Calculated properties

[GFN1-xTB (tight binding)] cubic ordered Si₀.₆₂₅Ge₀.₃₇₅ (space group P4̄3m, no. 215), Ga dopant on a Si site (Ga(Si)) (next to 3 Ge and 1 Si), substituted fraction x = 1/20: calculated largest eigenvalue gap in the neighborhood of the Fermi level = 0.211 eV, calculated E_gap (HOMO-LUMO) = 0.000 eV
[GFN1-xTB (tight binding)] trigonal Si₃CGe₂ (space group P3m1, no. 156), Sb dopant on a Ge site (Sb(Ge)) (site 1 of 2), substituted fraction x = 1/8: DOS near E_F (about ±0.4 eV) = 0.159 states/eV per atom
[DFT (r2SCAN)] cubic TiRh₃ (space group Pm3̄m, no. 221), neutral Ti monovacancy (V(Ti)), calculated in a cell of 32 atoms: DOS near E_F (about ±0.4 eV) = 0.914 states/eV per atom
[DFT (r2SCAN)] rocksalt scandium arsenide (space group Fm3̄m, no. 225), neutral Sc monovacancy (V(Sc)), calculated in a cell of 32 atoms: average nearest-neighbor outward relaxation at the defect site = 0.007 angstrom, displacement d_max of the most displaced host atom = 0.033 angstrom
[DFT-PBE] α-Sn (space group Fd-3m): B_0 = 36 GPa; vs experiment: bulk modulus 43 GPa (diamond cubic (alpha))
[DFT-PBEsol] WC-type niobium nitride (space group P6̄m2, no. 187): volume = 11 Å³/atom; vs experiment: volume 10.44 Å³/atom (diffraction)
[DFT-PBEsol] orthorhombic cadmium stannate (space group Pbam, no. 55): volume = 13 Å³/atom; vs experiment: volume 12.51 Å³/atom (diffraction)
[LAK] tetragonal zirconia (remark: doubtful: it includes the strain energy of another functional's geometry): ΔH_f = -3.8 eV/atom; vs experiment: ZrO2 (phase not stated): formation enthalpy -1100.6 kJ/mol, or -3.8023 eV/atom (298 K)
[DFT-PBEsol] Si8CGe7 (space group P1), neutral Si vacancy (site 4 of 4), 32-atom cell, from the pure elements: energy of formation = 2.3 eV
[rVV10] Sn2Pt2S3Se5 (space group Pm): ΔH_f = -0.4 eV/atom
[DFT (r2SCAN)] SnBiInTe4 (space group R3m), sheet, 1 layer (remark: doubtful: it includes the strain energy of another functional's geometry): ΔH_f = -0.3 eV/atom
[PET-MAD-S 1.6 (machine-learned potential)] NbSSe, neutral Se-on-Nb antisite in a sheet, 36-atom cell, from the pure elements: energy of formation = 4.3 eV